{"compound": "MgCN2", "space_group": "R-3m", "method": "PET-OMat-S (machine-learned potential)", "direction-averaged lattice contribution to the thermal conductivity at room temperature [W/m-K]": 17.02, "300 K lattice thermal conductivity (LTC) transverse to the c axis [W/m-K]": 15.74, "lattice thermal conductivity κL along c at room temperature [W/m-K]": 19.57, "orientation-averaged phonon thermal conductivity at room temperature for isotopically pure material [W/m-K]": 17.51}
{"compound": "ordered Mg0.75Hg0.25Te", "space_group": "P-43m", "method": "PET-OMAD-S (machine-learned potential)", "direction-averaged lattice contribution to the thermal conductivity at room temperature [W/m-K]": 1.327, "orientation-averaged phonon thermal conductivity at room temperature for isotopically pure material [W/m-K]": 1.342}
{"compound": "BaCu2O2", "space_group": "I41/amd", "method": "r²SCAN", "direction-averaged lattice contribution to the thermal conductivity at room temperature [W/m-K]": 2.934, "300 K lattice thermal conductivity (LTC) transverse to the c axis [W/m-K]": 3.271, "lattice thermal conductivity κL along c at room temperature [W/m-K]": 2.261, "orientation-averaged phonon thermal conductivity at room temperature for isotopically pure material [W/m-K]": 2.950}
{"compound": "Ba2NBr", "space_group": "R-3m", "method": "PET-OMat-S+D3(BJ) (machine-learned potential)", "direction-averaged lattice contribution to the thermal conductivity at room temperature [W/m-K]": 1.674, "300 K lattice thermal conductivity (LTC) transverse to the c axis [W/m-K]": 1.794, "lattice thermal conductivity κL along c at room temperature [W/m-K]": 1.435, "orientation-averaged phonon thermal conductivity at room temperature for isotopically pure material [W/m-K]": 1.679}
{"compound": "Mg8Te7O", "space_group": "P3m1", "method": "PET-MAD-S 1.6 (machine-learned potential)", "direction-averaged lattice contribution to the thermal conductivity at room temperature [W/m-K]": 4.068, "300 K lattice thermal conductivity (LTC) transverse to the c axis [W/m-K]": 4.055, "lattice thermal conductivity κL along c at room temperature [W/m-K]": 4.093, "orientation-averaged phonon thermal conductivity at room temperature for isotopically pure material [W/m-K]": 4.185}
{"compound": "ordered GaSb0.5As0.5", "space_group": "R3m", "system": "(2,2) superlattice", "method": "PET-OMat-S (machine-learned potential)", "direction-averaged lattice contribution to the thermal conductivity at room temperature [W/m-K]": 13.40, "300 K lattice thermal conductivity (LTC) transverse to the c axis [W/m-K]": 14.91, "lattice thermal conductivity κL along c at room temperature [W/m-K]": 10.39, "orientation-averaged phonon thermal conductivity at room temperature for isotopically pure material [W/m-K]": 13.62}
{"compound": "Ag3NbS4", "space_group": "P-43m", "method": "PBEsol", "remark": "doubtful", "direction-averaged lattice contribution to the thermal conductivity at room temperature [W/m-K]": 3.965, "orientation-averaged phonon thermal conductivity at room temperature for isotopically pure material [W/m-K]": 3.982}
{"compound": "ordered GeS0.5Te0.5", "space_group": "Cm", "method": "PET-MAD-S 1.6 (machine-learned potential)", "remark": "doubtful: it relaxed to a cell whose proportions differ from the given one's by over 8%", "direction-averaged lattice contribution to the thermal conductivity at room temperature [W/m-K]": 1.793, "orientation-averaged phonon thermal conductivity at room temperature for isotopically pure material [W/m-K]": 1.811}
{"compound": "tetragonal SrWO4", "method": "PET-OMAD-S (machine-learned potential)", "direction-averaged lattice contribution to the thermal conductivity at room temperature [W/m-K]": 2.302, "300 K lattice thermal conductivity (LTC) transverse to the c axis [W/m-K]": 2.418, "lattice thermal conductivity κL along c at room temperature [W/m-K]": 2.069, "orientation-averaged phonon thermal conductivity at room temperature for isotopically pure material [W/m-K]": 2.311, "experimental value": "thermal conductivity = 3 W/(m K) (single crystal, 298 K), thermal conductivity = 3.133 W/(m K) (in the basal plane, 303.15 K, laser flash diffusivity with DSC specific heat), thermal conductivity = 2.948 W/(m K) (scheelite, along c)"}
{"compound": "In2VAsO8", "space_group": "Amm2", "method": "r²SCAN", "direction-averaged lattice contribution to the thermal conductivity at room temperature [W/m-K]": 9.875, "orientation-averaged phonon thermal conductivity at room temperature for isotopically pure material [W/m-K]": 9.885}
{"compound": "ZnAl2GeN4", "space_group": "I-42m", "method": "PET-OMat-S (machine-learned potential)", "direction-averaged lattice contribution to the thermal conductivity at room temperature [W/m-K]": 62.34, "300 K lattice thermal conductivity (LTC) transverse to the c axis [W/m-K]": 65.81, "lattice thermal conductivity κL along c at room temperature [W/m-K]": 55.41, "orientation-averaged phonon thermal conductivity at room temperature for isotopically pure material [W/m-K]": 68.13}
{"compound": "ordered CdSe0.5S0.5", "space_group": "P-4m2", "system": "(4,4) superlattice", "method": "r²SCAN", "remark": "doubtful: the k-mesh, or the interpolation on it, may be too coarse", "direction-averaged lattice contribution to the thermal conductivity at room temperature [W/m-K]": 6.092, "lattice thermal conductivity κL along c at room temperature [W/m-K]": 5.624, "orientation-averaged phonon thermal conductivity at room temperature for isotopically pure material [W/m-K]": 6.245}
{"compound": "ordered ZnTe0.25Se0.75", "space_group": "P-43m", "method": "PET-MAD-S 1.6 (machine-learned potential)", "direction-averaged lattice contribution to the thermal conductivity at room temperature [W/m-K]": 14.98, "orientation-averaged phonon thermal conductivity at room temperature for isotopically pure material [W/m-K]": 15.71}
{"compound": "Ba2PI", "space_group": "P-3m1", "method": "r²SCAN", "remark": "doubtful: two programs disagree under PBEsol", "direction-averaged lattice contribution to the thermal conductivity at room temperature [W/m-K]": 1.617, "300 K lattice thermal conductivity (LTC) transverse to the c axis [W/m-K]": 1.892, "lattice thermal conductivity κL along c at room temperature [W/m-K]": 1.066, "orientation-averaged phonon thermal conductivity at room temperature for isotopically pure material [W/m-K]": 1.620}
{"compound": "InGaBAs3", "space_group": "Cm", "method": "PBEsol", "remark": "doubtful", "direction-averaged lattice contribution to the thermal conductivity at room temperature [W/m-K]": 18.24, "orientation-averaged phonon thermal conductivity at room temperature for isotopically pure material [W/m-K]": 18.45}
{"compound": "CaCN2", "space_group": "R-3m", "method": "PBEsol", "remark": "doubtful: two programs disagree under PBEsol", "direction-averaged lattice contribution to the thermal conductivity at room temperature [W/m-K]": 15.16, "300 K lattice thermal conductivity (LTC) transverse to the c axis [W/m-K]": 15.31, "lattice thermal conductivity κL along c at room temperature [W/m-K]": 14.87, "orientation-averaged phonon thermal conductivity at room temperature for isotopically pure material [W/m-K]": 15.36}
{"compound": "ordered ZnS0.6Se0.4", "space_group": "R3m", "method": "PET-MAD-S 1.6 (machine-learned potential)", "direction-averaged lattice contribution to the thermal conductivity at room temperature [W/m-K]": 15.51, "300 K lattice thermal conductivity (LTC) transverse to the c axis [W/m-K]": 17.17, "orientation-averaged phonon thermal conductivity at room temperature for isotopically pure material [W/m-K]": 16.26}
{"compound": "PbAs2O6", "space_group": "P-31m", "method": "PBEsol", "remark": "doubtful", "direction-averaged lattice contribution to the thermal conductivity at room temperature [W/m-K]": 7.669, "300 K lattice thermal conductivity (LTC) transverse to the c axis [W/m-K]": 9.804, "lattice thermal conductivity κL along c at room temperature [W/m-K]": 3.399, "orientation-averaged phonon thermal conductivity at room temperature for isotopically pure material [W/m-K]": 7.685}
{"compound": "alpha-BeSO4", "method": "PET-MAD-S 1.6 (machine-learned potential)", "direction-averaged lattice contribution to the thermal conductivity at room temperature [W/m-K]": 16.50, "300 K lattice thermal conductivity (LTC) transverse to the c axis [W/m-K]": 17.38, "lattice thermal conductivity κL along c at room temperature [W/m-K]": 14.74, "orientation-averaged phonon thermal conductivity at room temperature for isotopically pure material [W/m-K]": 16.54}
{"compound": "ordered In0.5Ga0.5N", "space_group": "R-3m", "system": "under 3 GPa pressure", "method": "PET-MAD-S 1.6 (machine-learned potential)", "direction-averaged lattice contribution to the thermal conductivity at room temperature [W/m-K]": 7.282, "300 K lattice thermal conductivity (LTC) transverse to the c axis [W/m-K]": 6.920, "lattice thermal conductivity κL along c at room temperature [W/m-K]": 8.005, "orientation-averaged phonon thermal conductivity at room temperature for isotopically pure material [W/m-K]": 7.297}
{"compound": "BaZnO2", "space_group": "Cmcm", "system": "under 10 GPa pressure", "method": "PET-OMat-S (machine-learned potential)", "direction-averaged lattice contribution to the thermal conductivity at room temperature [W/m-K]": 6.512, "orientation-averaged phonon thermal conductivity at room temperature for isotopically pure material [W/m-K]": 6.578}
{"compound": "AlB4N5", "space_group": "R3m", "system": "under 5 GPa pressure", "method": "PET-OMAD-S (machine-learned potential)", "direction-averaged lattice contribution to the thermal conductivity at room temperature [W/m-K]": 180.2, "300 K lattice thermal conductivity (LTC) transverse to the c axis [W/m-K]": 238.9, "orientation-averaged phonon thermal conductivity at room temperature for isotopically pure material [W/m-K]": 215.4}
{"compound": "Cu2ZnSnSe4", "space_group": "I-42m", "method": "PET-OMAD-S+D3(BJ) (machine-learned potential)", "direction-averaged lattice contribution to the thermal conductivity at room temperature [W/m-K]": 6.859, "300 K lattice thermal conductivity (LTC) transverse to the c axis [W/m-K]": 7.069, "lattice thermal conductivity κL along c at room temperature [W/m-K]": 6.440, "orientation-averaged phonon thermal conductivity at room temperature for isotopically pure material [W/m-K]": 6.980, "experimental value": "thermal conductivity = 3.2 W/(m K) (stannite, 298 K)"}
{"compound": "w-BN", "space_group": "P63mc", "method": "PET-OMat-S (machine-learned potential)", "direction-averaged lattice contribution to the thermal conductivity at room temperature [W/m-K]": 631.9, "300 K lattice thermal conductivity (LTC) transverse to the c axis [W/m-K]": 653.5, "lattice thermal conductivity κL along c at room temperature [W/m-K]": 588.6, "orientation-averaged phonon thermal conductivity at room temperature for isotopically pure material [W/m-K]": 1182, "experimental value": "BN (cubic, F-43m): thermal conductivity = 740 W/(m K) (296 K); BN (hexagonal, P63/mmc): thermal conductivity = 400 W/(m K) (in the basal plane, 298 K, bulk, approximate), thermal conductivity = 1.7 W/(m K) (polycrystal, along c, 298 K, pyrolytic BN, textured)"}
{"compound": "ordered Zn0.5Cd0.5Se", "space_group": "P3m1", "system": "(4,4) superlattice", "method": "r²SCAN", "direction-averaged lattice contribution to the thermal conductivity at room temperature [W/m-K]": 4.072, "300 K lattice thermal conductivity (LTC) transverse to the c axis [W/m-K]": 4.562, "lattice thermal conductivity κL along c at room temperature [W/m-K]": 3.093, "orientation-averaged phonon thermal conductivity at room temperature for isotopically pure material [W/m-K]": 4.191}
{"compound": "CaAgP", "space_group": "P63/mmc", "method": "PET-OMAD-S (machine-learned potential)", "direction-averaged lattice contribution to the thermal conductivity at room temperature [W/m-K]": 2.476, "300 K lattice thermal conductivity (LTC) transverse to the c axis [W/m-K]": 2.738, "lattice thermal conductivity κL along c at room temperature [W/m-K]": 1.952, "orientation-averaged phonon thermal conductivity at room temperature for isotopically pure material [W/m-K]": 2.486}
{"compound": "zinc-blende MgS", "method": "PBEsol", "direction-averaged lattice contribution to the thermal conductivity at room temperature [W/m-K]": 33.35, "orientation-averaged phonon thermal conductivity at room temperature for isotopically pure material [W/m-K]": 34.78}
{"compound": "alpha-SnS", "system": "+2% equibiaxial strain in (100)", "method": "PET-OMAD-S (machine-learned potential)", "remark": "doubtful: it relaxed to a cell whose proportions differ from the given one's by over 8%", "direction-averaged lattice contribution to the thermal conductivity at room temperature [W/m-K]": 1.615, "orientation-averaged phonon thermal conductivity at room temperature for isotopically pure material [W/m-K]": 1.633, "experimental value": "unstrained SnS (Pnma): thermal conductivity = 1.23 W/(m K) (polycrystal, 295 K, less the electrons' part, laser flash)"}
{"compound": "wurtzite ZnS", "space_group": "P63mc", "method": "PBEsol", "direction-averaged lattice contribution to the thermal conductivity at room temperature [W/m-K]": 41.73, "300 K lattice thermal conductivity (LTC) transverse to the c axis [W/m-K]": 41.77, "lattice thermal conductivity κL along c at room temperature [W/m-K]": 41.65, "orientation-averaged phonon thermal conductivity at room temperature for isotopically pure material [W/m-K]": 47.60, "experimental value": "ZnS (F-43m): thermal conductivity = 27 W/(m K) (300 K); ZnS (wurtzite, P63mc): thermal conductivity = 27 W/(m K) (in the basal plane); ZnS (zincblende, F-43m): thermal conductivity = 26.4 W/(m K) (273 K, mineral)"}
{"compound": "SnSi5", "space_group": "I-4m2", "system": "+1.2% [110] uniaxial strain", "method": "PET-OMAD-S (machine-learned potential)", "direction-averaged lattice contribution to the thermal conductivity at room temperature [W/m-K]": 29.92, "300 K lattice thermal conductivity (LTC) transverse to the c axis [W/m-K]": 35.70, "orientation-averaged phonon thermal conductivity at room temperature for isotopically pure material [W/m-K]": 31.90}
{"compound": "MgCd2HgS4", "space_group": "Amm2", "method": "r²SCAN", "remark": "doubtful", "direction-averaged lattice contribution to the thermal conductivity at room temperature [W/m-K]": 2.376, "orientation-averaged phonon thermal conductivity at room temperature for isotopically pure material [W/m-K]": 2.414}
{"compound": "ScAgSe2", "space_group": "P-3m1", "system": "under 2 GPa pressure", "method": "PET-OMAD-S (machine-learned potential)", "direction-averaged lattice contribution to the thermal conductivity at room temperature [W/m-K]": 1.284, "300 K lattice thermal conductivity (LTC) transverse to the c axis [W/m-K]": 1.402, "lattice thermal conductivity κL along c at room temperature [W/m-K]": 1.047, "orientation-averaged phonon thermal conductivity at room temperature for isotopically pure material [W/m-K]": 1.287}